First-principles data

Calculations on Al₂C₄N₈NaRb (P4₁22, #91) with r²SCAN yield an E_form of -0.59 eV atom⁻¹. With r²SCAN, we obtain for C₂Mo₂Ti (R3̄m, #166) an E_form of -0.47 eV atom⁻¹. With r2SCAN+U, we obtain for NbV3O8 (Immm) an E_form of -2.63 eV atom⁻¹. Calculations on As₄Hg (P2₁2₁2₁, #19) with r²SCAN yield an E_form of 0.03 eV atom⁻¹. Calculations on Ti2AsS (P-6m2) with r²SCAN yield an E_form of -1.24 eV atom⁻¹. Calculations on CaLu₂O₄ (Fd3̄m, #227) with r²SCAN yield an E_form of -3.64 eV atom⁻¹. With r²SCAN, we obtain for LiTiAlB6 (P6mm) an E_form of -0.45 eV atom⁻¹. Calculations on Cd₅Mg₃NSb (P4mm, #99) with r²SCAN yield an E_form of -0.33 eV atom⁻¹. With HSEsol, we obtain for GaNOZn (P3m1, #156) an E_form of -1.14 eV atom⁻¹. Calculations on AgAlCuLiSe₄ (I4̄, #82) with r2SCAN+rVV10 yield an E_form of -0.57 eV atom⁻¹. Calculations on Hg₂Se₄Si (I4̄, #82) with r2SCAN+rVV10 yield an E_form of -0.37 eV atom⁻¹. Calculations on AsC₂Hf₂PTa₂ (Pm, #6) with r²SCAN yield an E_form of -0.99 eV atom⁻¹. Calculations on Be₂₄Mg₆S₅Se₂₅ (Pm, #6) with r2SCAN+rVV10 yield an E_form of -1.07 eV atom⁻¹. With r²SCAN, we obtain for Ge₂O₄Sc₄Te (I4/mmm, #139) an E_form of -2.60 eV atom⁻¹. With r2SCAN+U, we obtain for KLaMn₂O₆ (Fm3̄m, #225) an E_form of -2.36 eV atom⁻¹. With vdW-DF3-opt2, we obtain for Sn2GeAs2 (R-3m) an E_form of -0.01 eV atom⁻¹. With r2SCAN+rVV10, we obtain for GaInMgSe₂Te₂ (C2, #5) an E_form of -0.74 eV atom⁻¹. With r²SCAN, we obtain for Ti2WReN4 (P-6m2) an E_form of -0.92 eV atom⁻¹. Calculations on Ni₇Pd (P4/mmm, #123) with r²SCAN yield an E_form of 0.03 eV atom⁻¹. Experimentally, NiS2 (Pa-3) has a formation enthalpy of -125 kJ/mol, or -0.431 eV per atom. Calculations on NiS₂ (P3̄m1, #164) with r2SCAN+rVV10 yield an E_form of -0.35 eV atom⁻¹. With r2SCAN+U, we obtain for CuVO3 (R3c) an E_form of -1.73 eV atom⁻¹. Calculations on LiCuPo (F-43m) with r²SCAN yield an E_form of -0.43 eV atom⁻¹. Calculations on MoO₃Sm (Pnma, #62) with r²SCAN yield an E_form of -2.78 eV atom⁻¹. With r2SCANh, we obtain for CdHfN2 (R-3m) an E_form of -0.97 eV atom⁻¹. Calculations on W5PtC4 (P-6m2) with r²SCAN yield an E_form of -0.17 eV atom⁻¹. Calculations on Cu₂K₄O₃ (C2/c, #15) with r2SCAN+U yield an E_form of -1.14 eV atom⁻¹. With r²SCAN, we obtain for CrInO₃ (R3̄, #148) an E_form of -2.09 eV atom⁻¹. Calculations on GaN₆P₃ (Fdd2, #43) with r²SCAN yield an E_form of -0.48 eV atom⁻¹. Calculations on ordered CdSb₀.₂₅P₀.₇₅ (Pc, #7) with r2SCAN+rVV10 yield an E_form of -0.09 eV atom⁻¹. Calculations on AgKSe₂ (Imma, #74) with r2SCAN+rVV10 yield an E_form of -0.48 eV atom⁻¹. With r²SCAN, we obtain for ordered Ba₀.₅Ca₀.₅Hg₂ (P6/mmm, #191) an E_form of -0.56 eV atom⁻¹. Calculations on AlClS (P2₁3, #198) with r²SCAN yield an E_form of -1.47 eV atom⁻¹.